Computed values

Ti2RuNiAl2 in P-6m2, #187 by r2SCAN → volume 14.3 Å³/atom
Sr2Au3Ge in R-3m, #166, +0.75% biaxial strain parallel to (0001) by SCAN → calculated band gap 0.00 eV
Ti2MnFePt4 in Cmmm, #65 by BEEF-vdW → volume 15.0 Å³/atom
ordered Cs0.5Rb0.5Br2 in C2/m, #12 by PBEsol → shear modulus (Hill average) 3.18 GPa, Young's modulus (Hill average) 8.67 GPa, highest zone-centre vibration of the computed cell 213.0 cm⁻¹, energy of mixing from CsBr2 and RbBr2 in the C2/m structure 2.322 meV/atom, Poisson's ratio (Hill average) 0.362, longitudinal speed of sound in a polycrystal 2.043 km/s
Sr2GaAuN in P4/mmm, #123 by PBEsol (remark: without LO-TO splitting) → highest zone-center phonon frequency 466 cm-1
MoCr2Al in Fm-3m, #225 by r2SCAN (remark: doubtful) → lowest optical phonon at the zone centre (negative if imaginary) 223.2 cm⁻¹
Th2NBiO in P3m1, #156 by SevenNet-0 (machine-learned potential) → shear modulus (Hill average) 33.00 GPa, Young's modulus (Hill average) 89.78 GPa, elastic constant C11 147.0 GPa, elastic constant C12 91.80 GPa, elastic constant C13 82.15 GPa, elastic constant C33 158.1 GPa
AgAuCl4 in C2/c, #15, +1% biaxial strain parallel to (001) by r²SCAN+D3(BJ) → volume 24.4 Å³/atom; vs experiment: unstrained AgAuCl4 (C2/c): volume 24.88 Å³/atom (diffraction)